Computed values

* Sr2YInTe5 (Cmc2_1): r²SCAN volume 34.8 Å³ per atom
* Ru2Co2Cu3Al7 (P4mm): PET-OMat-S (machine-learned potential) volume 12.9 Å³ per atom
* β-antimony tetroxide, under uniaxial strain of -0.8% in the [001] direction: PET-OMat-S (machine-learned potential) volume 13.4 Å³ per atom [measured: unstrained SbO2 (C2/c): volume = 12.66 Å³/atom (diffraction)]
* magnesium hydride (Fm-3m): PBEsol volume 8.8 Å³ per atom [measured: MgH2 (P42/mnm): volume = 10.27 Å³/atom (diffraction)]